{"compound": "Sc₆MgCdC₂", "space_group": "Fm3̄m", "system": "+3% biaxial strain parallel to (001)", "method": "DFT (r2SCAN)", "calculated energy band gap [eV]": 0.00}
{"compound": "K3Cu3As2", "space_group": "R-3m", "method": "DFT (r2SCAN)", "calculated energy band gap [eV]": 1.47}
{"compound": "Al₃GaS₆", "space_group": "R3", "system": "+2.25% uniaxial deformation along [0001], cell otherwise fixed", "method": "HSE06@PBE", "calculated energy band gap [eV]": 2.60}
{"compound": "PtInAl", "space_group": "F4̄3m", "system": "+3.6% biaxial strain parallel to (001)", "method": "DFT (PBEsol)", "calculated energy band gap [eV]": 0.00}
{"compound": "MnPtAs", "space_group": "F4̄3m", "method": "DFT (PBE)", "calculated energy band gap [eV]": 0.00}
{"compound": "RuCoPdNi", "space_group": "Pmmm", "method": "PW91", "calculated energy band gap [eV]": 0.00}
{"compound": "CuBiPCl", "space_group": "Pmn2₁", "method": "revPBE+D3(BJ)", "calculated energy band gap [eV]": 0.52}
{"compound": "CaOsO₂Se", "space_group": "P4/mmm", "system": "external pressure of 12 GPa", "method": "DFT (r2SCAN)", "calculated energy band gap [eV]": 0.00}
{"compound": "zincblende ZnS", "space_group": "F4̄3m", "measured": "band gap = 3.8 eV (sphalerite, p-type)", "method": "PBEsol+U", "calculated energy band gap [eV]": 2.22}
{"compound": "SnSiO3", "space_group": "R-3", "method": "DFT (PBEsol)", "calculated energy band gap [eV]": 1.73}
{"compound": "Au₂P₃", "space_group": "C2/m", "system": "uniaxial strain ε = +3% along [001]", "method": "hybrid DFT (HSE06)", "remark": "doubtful: so small a gap may close between the k-points", "calculated energy band gap [eV]": 0.07}
{"compound": "RbAgCuBr₄", "space_group": "P4₂/mmc", "method": "r2SCAN+D3(BJ)", "calculated energy band gap [eV]": 0.00}
{"compound": "GaAl₆N₇", "space_group": "R3m", "system": "external pressure of 10 GPa", "method": "DFT (r2SCAN)", "calculated energy band gap [eV]": 3.37}
{"compound": "BAs", "system": "2D form", "method": "r2SCAN+rVV10", "calculated energy band gap [eV]": 0.98}
{"compound": "Al2InGaO6", "space_group": "R3", "system": "+1.6% uniaxial strain along [11-20]", "method": "HSE06@PBE", "calculated energy band gap [eV]": 4.68}
{"compound": "Pd₂Au", "space_group": "Immm", "system": "applied [100]–[010] shear of +6.75%", "method": "DFT (PBEsol)", "calculated energy band gap [eV]": 0.00}
{"compound": "InGaPSb", "space_group": "P3m1", "system": "+2.4% biaxial strain in the (0001) plane", "method": "DFT (PBE)", "calculated energy band gap [eV]": 0.00}
{"compound": "Sn2GeTe3", "space_group": "P-3m1", "system": "+5.4% shear strain between [1-100] and [11-20]", "method": "hybrid DFT (HSE06)", "calculated energy band gap [eV]": 0.00}
{"compound": "MnCoGeSi", "space_group": "P2₁", "system": "+1% biaxial strain parallel to (001)", "method": "DFT (PBEsol)", "calculated energy band gap [eV]": 0.00}
{"compound": "HfZr₄N₅", "space_group": "Immm", "method": "DFT (PBE)", "calculated energy band gap [eV]": 0.00}
{"compound": "sulvanite-type Cu3TaSe4", "space_group": "P-43m", "system": "+2.4% uniaxial strain along [111]", "measured": "unstrained Cu3TaSe4 (P-43m): band gap = 2.35 eV", "method": "PBE0", "calculated energy band gap [eV]": 3.24}
{"compound": "RbAu₃Se₂", "space_group": "P3̄m1", "system": "+1.5% uniaxial deformation along [0001], cell otherwise fixed", "method": "GW (G0W0 from PBE)", "calculated energy band gap [eV]": 2.39}
{"compound": "H₂SO₃", "space_group": "P1", "system": "using the H₂SeO₃ cell parameters", "method": "HSE06@PBE", "calculated energy band gap [eV]": 6.90}
{"compound": "BaZrO₃", "space_group": "P6₃/mmc", "measured": "BaZrO3 (perovskite, Pm-3m): band gap = 5.0 eV (powder, optical spectroscopy)", "method": "HSE06@PBE", "calculated energy band gap [eV]": 5.00}
{"compound": "HfO₂", "space_group": "P4₂/nmc", "system": "uniaxial strain ε = +1% along [001]", "measured": "unstrained HfO2 (amorphous): band gap = 5.7 eV (electron energy loss spectroscopy)", "method": "GW (G0W0 from PBE)", "calculated energy band gap [eV]": 6.10}
{"compound": "Al4Se3S", "space_group": "P3m1", "system": "on the lattice of Ga4Se3S", "method": "hybrid DFT (HSE06)", "calculated energy band gap [eV]": 1.59}
{"compound": "Mg₂LaNi₉", "space_group": "R3̄m", "system": "-1% biaxial strain parallel to (0001)", "method": "DFT (PBEsol)", "calculated energy band gap [eV]": 0.00}
{"compound": "InGa₂AlS₆", "space_group": "Cm", "method": "HSE06@PBE", "calculated energy band gap [eV]": 2.16}
{"compound": "Pb2ZrTiO6", "space_group": "P4/mmm", "method": "DFT (PBE)", "calculated energy band gap [eV]": 1.64}
{"compound": "Ca3CTe", "space_group": "Pm-3m", "method": "B3LYP", "calculated energy band gap [eV]": 0.46}
{"compound": "In₃AlO₆", "space_group": "R3", "method": "HSE06@PBE", "calculated energy band gap [eV]": 3.06}
{"compound": "TiSe2O6", "space_group": "P21/c", "system": "+3% biaxial strain in the (100) plane, other dimensions held", "method": "HSE03", "calculated energy band gap [eV]": 3.59}